Crystal, Symmetry, Method, Theoretical bandgap energy [eV], expt.
Ba2BiTaO6, R-3, GGA-PBEsol, 2.39, "Ba2BiTaO6 (R-3): band gap = 3.2 eV (film, 40 nm, optical absorption)"